First-principles data

Formula  Symmetry  Case  Method  Remark  Result  measured
Co4SiGe  P4/mmm  -  r²SCAN  doubtful  near-E_F spin polarization -68.04 %; maximum spin magnetic moment on a single atom 0.772 Bohr magnetons; E_mix (ref. Co2Si and Co2Ge, both Fm-3m) -7.244 meV per atom  -
zirconium oxide  Pca2_1, No. 29  [001]–[010] shear strain: +1.2%  ωB97X  -  calculated smallest direct gap 10.89 eV  unstrained ZrO2 (monoclinic, P21/c): smallest direct gap 5.3 eV (electron energy loss spectroscopy)
Ti2ScN3  Immm, No. 71  -  PET-MAD-S 1.6 (machine-learned potential)  -  G_H 163.2 GPa; VRH-averaged elastic modulus E 401.4 GPa; Poisson's ratio from the Hill-averaged bulk and shear moduli 0.229; aggregate compressional wave velocity V_P 9.627 km s⁻¹; transverse wave speed c_T in a polycrystalline solid 5.705 km s⁻¹; Θ_D (elastic) 870.8 K  -
ZrVWSi6  Fmm2  -  HSE  -  calculated E_g 0.00 eV  -
PtHfSr2O6  C2/m, No. 12  -  optB88-vdW  doubtful  electron effective mass m* 0.50 m₀  -
barium calcium tungsten oxide  C2/m, No. 12  -  HSE  -  calculated E_g 4.41 eV  Ba2CaWO6 (I4/m): band gap 3.6 eV (powder, diffuse reflectance)
ordered In0.5Ga0.5S  I4/mcm, No. 140  -  r²SCAN+rVV10  -  enthalpy of formation -0.77 eV/atom  -
double perovskite strontium aluminum niobate  -  biaxially strained by -1% in the (110) plane  GGA-PBEsol  -  lowest q = 0 optical phonon frequency ν_opt (minus sign if imaginary) -68.93 cm^-1; average ε_∞ 4.641; polarization-averaged long-wavelength refractive index 2.154  -
ordered Cd0.5Zn0.5SnAs2  I-4, No. 82  at 1.5 GPa  r²SCAN  -  relative change in volume ΔV/V_0 -2.390 %  -
ZnAu2TiLa  I-4m2, No. 119  -  HSE  -  average volume per atom 21.3 Å^3/atom  -
Pt2Mo5Ta  P-4m2, No. 115  -  PET-OMat-S (machine-learned potential)  -  lowest q = 0 optical phonon frequency ν_opt (minus sign if imaginary) 72.68 cm^-1  -
Bi3GaIn2  Cm, No. 8  -  GGA-PBEsol  -  density 9.198 g/cc; avg. NN distance r_NN 2.991 Å; unit cell dimension a 6.490 Å; lattice parameter b 6.009 Å; c-axis length 8.769 Å; ∠(a, c) of the conventional cell 102.0 °  -